| Compound | Symmetry | System | measured | Method | Remark | ω_max(Γ) [cm⁻¹] |
|---|---|---|---|---|---|---|
| BiCuOTe | P4/nmm, no. 129 | -0.75% uniaxial strain parallel to [100] | - | r2SCAN | without LO-TO splitting | 380 |
| Bi3Fe2Pd2SbZr4 | C2, no. 5 | - | - | r2SCAN | without LO-TO splitting | 239 |
| BaLaTe2 | R-3m, no. 166 | +1% (0001) biaxial strain | - | HSE06 | without LO-TO splitting | 135 |
| AsBaHHg | P4/nmm, no. 129 | - | - | PBEsol | without LO-TO splitting | 774 |
| 27R-carborundum | - | -2% uniaxial strain parallel to [0001] | unstrained SiC (3C (zinc blende), F-43m): highest zone-centre phonon = 797.5 cm⁻¹ (292 K, FTIR reflectance) | PBEsol | without LO-TO splitting | 969 |
| magnesium fluosilicate | R-3, no. 148 | - | - | SevenNet-0 (machine-learned potential) | without LO-TO splitting | 695 |
| As2Ga5N3 | R3m, no. 160 | +1% (10-10) biaxial strain | - | PBEsol | without LO-TO splitting | 615 |
| Bi2MgRb2Sr | P-4m2, no. 115 | keeping the Cs2SrMgBi2 lattice | - | MACE-MPA-0 (machine-learned potential) | without LO-TO splitting | 149 |
| GdTaO4 | P2/c | - | - | PET-OMat-S (machine-learned potential) | without LO-TO splitting | 780 |
| B7N4P3 | I-4m2, no. 119 | at a pressure of 4.5 GPa | - | PBEsol | without LO-TO splitting | 1073 |
| CrW5 | P4/mmm, no. 123 | keeping the V5Cr lattice | - | PBEsol | without LO-TO splitting | 374 |
| In2Rh | Fm-3m, no. 225 | - | - | PET-MAD-S 1.6 (machine-learned potential) | without LO-TO splitting | 160 |
| Ag7Si | Fm-3m, no. 225 | - | - | GFN1-xTB (tight binding) | without LO-TO splitting | 184 |
| CoReRhSi | F-43m, no. 216 | - | - | MACE-MPA-0 (machine-learned potential) | without LO-TO splitting | 188 |
| BeBr4Cu2 | I-42m, no. 121 | - | - | GFN1-xTB (tight binding) | without LO-TO splitting | 520 |
| Au3BMg | Amm2, no. 38 | - | - | PBEsol | without LO-TO splitting | 522 |
| ringwoodite (dimagnesium silicate) | - | +3% (110) biaxial strain | unstrained Mg2SiO4 (spinel, Fd-3m): highest zone-centre phonon = 837 cm⁻¹ (powder, micro-Raman) | r2SCAN+D4 | without LO-TO splitting | 808 |
| rocksaline MgMoN2 | - | - | - | r2SCAN | without LO-TO splitting | 793 |
| AlIr2Mo | P4/mmm, no. 123 | keeping the MoNi2Al lattice | - | PBEsol | without LO-TO splitting | 464 |
| LaMg4Y | F-43m, no. 216 | -4.5% (110) biaxial strain | - | PBEsol | without LO-TO splitting | 356 |
| MgNa2Se4Si | I-42m, no. 121 | keeping the MgAg2SiSe4 lattice | - | PBEsol | without LO-TO splitting | 435 |
| MoNi | Pmma | +6.75% shear strain between [001] and [100] | - | PBEsol | without LO-TO splitting | 279 |
| Cl6Ge2Ni | P-3, no. 147 | - | - | LDA | without LO-TO splitting | 289 |
| beryllium monoxide | P63/m, no. 176 | - | BeO (bromellite, P63mc): highest zone-centre phonon = 1097 cm⁻¹ (Raman) | r2SCAN | without LO-TO splitting | 1058 |